First-principles data

DyRu₂Si₂ [I4/mmm] by MS-PBEl => density of states within about 0.2 eV of the Fermi level 1.342 states/eV per atom, spin polarisation near the Fermi level -61.39 %, largest spin moment on one atom 4.564 μB [experiment: ordered moment 10 μB (for Dy, 1.6 K, neutron diffraction)]
Ta₆PdPt [Pm-3], +1.6% uniaxial deformation along [111] by BEEF-vdW => density of states within about 0.2 eV of the Fermi level 1.073 states/eV per atom, energy relative to the unstrained cell 2.540 meV/atom, uniaxial stress, positive in tension 2.916 GPa